Crystal & Symmetry & System & expt. & Method & Mean atomic volume [Å3/atom] \\
\hline
PrSbTe & P4/nmm, No. 129 & - & - & r2SCAN+rVV10 & 30 \\
Sb$_{3}$Sc$_{4}$Te & Cmmm, No. 65 & - & - & r2SCAN+rVV10 & 25 \\
AsRh$_{2}$Sn & P-6m2, No. 187 & - & - & r²SCAN & 18 \\
Zn2Ga2Ti2O9 & C2/m & no spin & - & r2SCAN+U & 11 \\
Ni2IO6 & Pnnm & - & - & r2SCAN+U & 11 \\
Ru2Ge3 & Pbcn & - & volume = 14.68 Å³/atom (diffraction) & HSE & 15 \\
LaBiTe & Pnma & - & - & r2SCAN+rVV10 & 33 \\
Ni$_{3}$RhY$_{4}$ & Pmm2, No. 25 & - & - & r²SCAN & 20 \\
Pd$_{5}$Pt$_{2}$ & C2/m, No. 12 & - & - & GGA-PBEsol & 15 \\
Cd$_{2}$MgTe$_{3}$ & Imm2, No. 44 & - & - & r²SCAN & 35 \\
BiP$_{4}$Y$_{5}$ & R-3m, No. 166 & - & - & r2SCAN+rVV10 & 24 \\
V2RhC & P63/mmc & - & - & r²SCAN & 11 \\
Sr2CrNbO6 & Fm-3m & - & - & r²SCAN & 12 \\
Ca$_{2}$FeO$_{6}$Pd & P2$_{1}$/c, No. 14 & - & - & HSE & 11 \\
GeSc$_{6}$Se$_{5}$ & Pmmm, No. 47 & - & - & r²SCAN & 21 \\
MgGa2SiAs4 & I-42m & - & - & HSE & 23 \\
Ba$_{2}$O$_{6}$ThTi & P4/mmm, No. 123 & - & - & r²SCAN & 16 \\
CuHfS$_{3}$Tl & Cmcm, No. 63 & - & - & r2SCAN+rVV10 & 21 \\
TiMo & Cmmm & - & - & r²SCAN & 16 \\
AsMg$_{2}$P$_{3}$Sn$_{2}$ & C2, No. 5 & - & - & r²SCAN & 26 \\
TeO3 & R-3c & - & volume = 11.27 Å³/atom (diffraction) & r²SCAN & 12 \\
Ti2CuSi4 & Cmcm & - & - & r²SCAN & 14 \\
LaMg$_{2}$Y$_{2}$ & Cmcm, No. 63 & - & - & r²SCAN & 30 \\
ClGeLuO$_{3}$ & C2/m, No. 12 & - & - & HSE & 14 \\